Calculated properties

Within PBEsol, Al2BAs3 (Imm2) is found to have a lattice parameter a of 3.751 Å, a unit cell dimension b of 11.40 Å, a unit-cell parameter c of 5.459 Å, a crystallographic density D_x of 4.118 g/cm3, an average distance from each atom to its closest neighbor of 2.212 Å and a shortest Al–neighbor distance in the first coordination shell of 2.422 Å.
Experimentally, unstrained ZrSiO4 (zircon, I41/amd) has a = 6.604, c = 5.979 Å (synthetic) and a density of 4.7 g/cm³ (298 K). Within r²SCAN, zircon (ZrSiO4) (under biaxial strain of +2% in the (110) plane) is found to have a lattice parameter a of 6.613 Å, a unit-cell parameter c of 6.116 Å, a crystallographic density D_x of 4.556 g/cm3, an average distance from each atom to its closest neighbor of 1.718 Å, a shortest O–neighbor distance in the first coordination shell of 1.634 Å and a maximum first-shell bond length around oxygen of 1.634 Å.
Within HSE06, InAl3AsSb3 (Cm, monoclinic) (under an applied pressure of 3 GPa) is found to have a lattice parameter a of 14.14 Å, a unit cell dimension b of 4.269 Å, a unit-cell parameter c of 7.406 Å, a crystallographic density D_x of 4.796 g/cm3, an average distance from each atom to its closest neighbor of 2.557 Å and a shortest As–neighbor distance in the first coordination shell of 2.443 Å.
HgAlTeI (P3m1, trigonal) was studied in HSE06, where its lattice parameter a equals 4.153 Å, its unit-cell parameter c equals 10.69 Å, its crystallographic density D_x equals 5.012 g/cm3 and its average distance from each atom to its closest neighbor equals 2.939 Å.
Within r²SCAN, Hf4Al2CN (P-3m1) is found to have a lattice parameter a of 3.224 Å, a unit-cell parameter c of 14.28 Å, a crystallographic density D_x of 10.26 g/cm3 and an average distance from each atom to its closest neighbor of 2.423 Å.
Measurements on Hf2GaSb3 (P-4m2) at ambient pressure find a = 3.898, c = 8.627 Å (X-ray powder diffraction). Hf2GaSb3 (hafnium gallium antimonide) (P-4m2, tetragonal) (under an applied pressure of 4.5 GPa) was studied in r²SCAN, where its lattice parameter a equals 3.855 Å, its unit-cell parameter c equals 8.572 Å, its crystallographic density D_x equals 10.32 g/cm3, its average distance from each atom to its closest neighbor equals 2.862 Å, its shortest Hf–neighbor distance in the first coordination shell equals 2.930 Å and its maximum first-shell bond length around hafnium equals 3.041 Å.
SrIn2P2 (R-3m) was studied in r²SCAN, where its lattice parameter a equals 4.129 Å, its unit-cell parameter c equals 26.86 Å, its crystallographic density D_x equals 4.762 g/cm3 and its average distance from each atom to its closest neighbor equals 2.728 Å.
As measured, TaSe2 (3R, R3m) at ambient pressure has a = 3.437 Å and a density of 8.6 g/cm³. Within r²SCAN+D3(BJ), 3R-TaSe2 (R3m, rhombohedral) (under an applied pressure of 4 GPa) is found to have a lattice parameter a of 3.401 Å, a unit-cell parameter c of 18.41 Å, a crystallographic density D_x of 9.152 g/cm3, an average distance from each atom to its closest neighbor of 2.571 Å, a shortest Se–neighbor distance in the first coordination shell of 2.570 Å and a maximum first-shell bond length around selenium of 2.575 Å.
In experiments on SnTe (β, cubic, Fm-3m) at ambient pressure, the density is 6.445 g/cm³. SnTe (Pnma) (at 2 GPa) was studied in r²SCAN+rVV10, where its lattice parameter a equals 12.00 Å, its unit cell dimension b equals 4.375 Å, its unit-cell parameter c equals 4.593 Å, its crystallographic density D_x equals 6.785 g/cm3, its average distance from each atom to its closest neighbor equals 2.930 Å and its shortest Sn–neighbor distance in the first coordination shell equals 2.930 Å.
ZrCoNi4 intermetallic (F-43m, cubic) (under an applied pressure of 2.5 GPa) was studied in r²SCAN, where its lattice parameter a equals 6.644 Å, its crystallographic density D_x equals 8.719 g/cm3, its average distance from each atom to its closest neighbor equals 2.470 Å and its average nearest-neighbor distance at the 16-coordinate Co site equals 2.783 Å.
Within HSE06, Cd3Sc3As3SeS2 (Cm, monoclinic) is found to have a lattice parameter a of 7.412 Å, a unit cell dimension b of 12.85 Å, a unit-cell parameter c of 7.369 Å, a crystallographic density D_x of 4.219 g/cm3, an average distance from each atom to its closest neighbor of 2.564 Å and a conventional-cell β of 109.6 deg.
Ti4RuPd (P4/mmm) was studied in r²SCAN, where its lattice parameter a equals 3.079 Å, its unit-cell parameter c equals 9.810 Å, its crystallographic density D_x equals 7.125 g/cm3, its average distance from each atom to its closest neighbor equals 2.689 Å, its shortest Ru–neighbor distance in the first coordination shell equals 2.653 Å and its maximum first-shell bond length around ruthenium equals 2.653 Å.
Within HSE06+D3, H3SBr (R3m, rhombohedral) (uniaxial [1-100] strain of -3%) is found to have a lattice parameter a of 5.371 Å, a unit-cell parameter c of 9.403 Å, a crystallographic density D_x of 2.400 g/cm3, an average distance from each atom to its closest neighbor of 1.550 Å, a shortest H–neighbor distance in the first coordination shell of 1.382 Å and a maximum first-shell bond length around hydrogen of 1.386 Å.
AgAl3As2Se2 (P-4m2, tetragonal) was studied in r²SCAN, where its lattice parameter a equals 3.988 Å, its unit-cell parameter c equals 11.95 Å, its crystallographic density D_x equals 4.338 g/cm3 and its average distance from each atom to its closest neighbor equals 2.463 Å.
HfIr5Al4 intermetallic (P4/mmm, tetragonal) was studied in r²SCAN, where its lattice parameter a equals 2.974 Å, its unit-cell parameter c equals 16.01 Å, its crystallographic density D_x equals 14.63 g/cm3 and its average distance from each atom to its closest neighbor equals 2.607 Å.
Within r²SCAN, Ag2ZnPbS4 (silver zinc lead sulfide) (I-4, tetragonal) (under biaxial strain of -1.5% in the (001) plane) is found to have a lattice parameter a of 5.751 Å, a unit-cell parameter c of 11.39 Å, a crystallographic density D_x of 5.438 g/cm3, an average distance from each atom to its closest neighbor of 2.409 Å, a shortest Ag–neighbor distance in the first coordination shell of 2.532 Å and a maximum first-shell bond length around silver of 2.533 Å.
Ti2TaMo3 intermetallic (Cmm2, orthorhombic) was studied in r²SCAN, where its lattice parameter a equals 3.177 Å, its unit cell dimension b equals 4.603 Å, its unit-cell parameter c equals 13.33 Å, its crystallographic density D_x equals 9.618 g/cm3 and its average distance from each atom to its closest neighbor equals 2.690 Å.
V3Cu2 (I4/mmm) (at 4 GPa) was studied in r²SCAN, where its lattice parameter a equals 2.991 Å, its unit-cell parameter c equals 13.74 Å, its crystallographic density D_x equals 7.563 g/cm3, its average distance from each atom to its closest neighbor equals 2.500 Å and its average distance from the V site to the atoms in its nearest-neighbour shell equals 2.664 Å.
Experiment gives InP (F-43m) at ambient pressure a density of 4.78 g/cm³ (single crystal, 298 K). InP (indium phosphide) (I4/m, tetragonal) (under an applied pressure of 1 GPa) was studied in PBEsol, where its lattice parameter a equals 10.16 Å, its unit-cell parameter c equals 3.224 Å, its crystallographic density D_x equals 5.819 g/cm3 and its average distance from each atom to its closest neighbor equals 2.558 Å.
Experiment gives unstrained CrSi2 (C40 type, P6222) a = 4.431 Å (298 K). Experiment gives unstrained CrSi2 (hexagonal, P6222) a density of 4980 kg/m³. hexagonal CrSi2 (under biaxial strain of -2% in the (0001) plane) was studied in HSE06, where its lattice parameter a equals 4.263 Å, its unit-cell parameter c equals 6.347 Å, its crystallographic density D_x equals 5.394 g/cm3, its average distance from each atom to its closest neighbor equals 2.446 Å, its shortest Si–neighbor distance in the first coordination shell equals 2.445 Å and its maximum first-shell bond length around silicon equals 2.466 Å.
MnPtNi4 intermetallic (P2/m, monoclinic) was studied in r²SCAN, where its lattice parameter a equals 3.643 Å, its unit cell dimension b equals 3.661 Å, its unit-cell parameter c equals 5.660 Å, its crystallographic density D_x equals 11.26 g/cm3, its average distance from each atom to its closest neighbor equals 2.492 Å and its mean Mn–neighbor distance (12 nearest neighbors) equals 2.599 Å.
Within r²SCAN, Ba3Be3AsP2H3 (R3, rhombohedral) is found to have a lattice parameter a of 7.025 Å, a unit-cell parameter c of 14.98 Å, a crystallographic density D_x of 4.504 g/cm3 and an average distance from each atom to its closest neighbor of 1.934 Å.
Sc2GaAlN4 (scandium gallium aluminum nitride) (P4/mmm, tetragonal) (under an applied pressure of 4.5 GPa) was studied in HSE06, where its lattice parameter a equals 3.049 Å, its unit-cell parameter c equals 8.652 Å, its crystallographic density D_x equals 5.010 g/cm3, its average distance from each atom to its closest neighbor equals 2.125 Å, its shortest Sc–neighbor distance in the first coordination shell equals 2.136 Å and its maximum first-shell bond length around scandium equals 2.191 Å.
Within HSE06, LiRhF4 (lithium rhodium fluoride) (Cmmm, orthorhombic) (uniaxial [010] strain of -1.2%) is found to have a lattice parameter a of 6.461 Å, a unit cell dimension b of 6.959 Å, a unit-cell parameter c of 3.045 Å, a crystallographic density D_x of 4.508 g/cm3, an average distance from each atom to its closest neighbor of 1.971 Å and a shortest F–neighbor distance in the first coordination shell of 1.954 Å.
As measured, BaAg2SnS4 (I222) has a = 6.854, b = 7.127, c = 8.117 Å (diffraction, on the paper's own axes). As measured, unstrained BaAg2SnS4 (orthorhombic, I222) has a density of 4.99 g/cm³ (single crystal, X-ray density). Within HSE06, BaAg2SnS4 (barium silver tin sulfide) (I222, orthorhombic) (uniaxial [010] strain of -2.4%) is found to have a lattice parameter a of 6.901 Å, a unit cell dimension b of 7.094 Å, a unit-cell parameter c of 8.302 Å, a crystallographic density D_x of 4.903 g/cm3, an average distance from each atom to its closest neighbor of 2.532 Å and a shortest Sn–neighbor distance in the first coordination shell of 2.394 Å.
MgY2F8 (magnesium yttrium fluoride) (C2/m, monoclinic) was studied in r²SCAN, where its lattice parameter a equals 9.401 Å, its unit cell dimension b equals 7.014 Å, its unit-cell parameter c equals 4.550 Å, its crystallographic density D_x equals 4.142 g/cm3, its average distance from each atom to its closest neighbor equals 2.043 Å and its conventional-cell β equals 108.8 deg.
Cd4ZnS4Te (Imm2, orthorhombic) was studied in r²SCAN, where its lattice parameter a equals 4.183 Å, its unit cell dimension b equals 4.184 Å, its unit-cell parameter c equals 29.53 Å, its crystallographic density D_x equals 4.953 g/cm3 and its average distance from each atom to its closest neighbor equals 2.527 Å.
Within r²SCAN, Sc3GaAlN5 (R3m) (+1.5% uniaxial strain along [0001]) is found to have a lattice parameter a of 3.299 Å, a unit-cell parameter c of 41.71 Å, a crystallographic density D_x of 3.822 g/cm3, an average distance from each atom to its closest neighbor of 2.009 Å, a shortest N–neighbor distance in the first coordination shell of 1.900 Å and a maximum first-shell bond length around nitrogen of 2.140 Å.
KYIn2Cl6 (R3) was studied in HSE06, where its lattice parameter a equals 7.788 Å, its unit-cell parameter c equals 19.58 Å, its crystallographic density D_x equals 2.763 g/cm3, its average distance from each atom to its closest neighbor equals 2.796 Å and its avg. NN distance (Cl) equals 2.648 Å.
Experiment gives unstrained Pt3In (Pm-3m) a = 3.988 Å (diffraction). Experiment gives unstrained Pt3In (yixunite, Pm-3m) a density of 18.33 g/cm³ (given as specific gravity). L12 Pt3In (Pm-3m) (+1.6% biaxial strain in the (111) plane) was studied in r²SCAN, where its lattice parameter a equals 4.037 Å, its crystallographic density D_x equals 17.68 g/cm3, its average distance from each atom to its closest neighbor equals 2.825 Å, its shortest In–neighbor distance in the first coordination shell equals 2.825 Å, its maximum first-shell bond length around indium equals 2.884 Å and its lattice strain perpendicular to the (111) planes equals -1.548 %.
Cu2InGaSe2S2 (Fmm2, orthorhombic) was studied in r²SCAN, where its lattice parameter a equals 7.822 Å, its unit cell dimension b equals 7.907 Å, its unit-cell parameter c equals 11.08 Å, its crystallographic density D_x equals 5.172 g/cm3, its average distance from each atom to its closest neighbor equals 2.353 Å and its shortest Se–neighbor distance in the first coordination shell equals 2.417 Å.
Within HSE06, AgHg2AlS4 (silver mercury aluminum sulfide) (I-42m, tetragonal) is found to have a lattice parameter a of 5.843 Å, a unit-cell parameter c of 11.07 Å, a crystallographic density D_x of 5.839 g/cm3 and an average distance from each atom to its closest neighbor of 2.379 Å.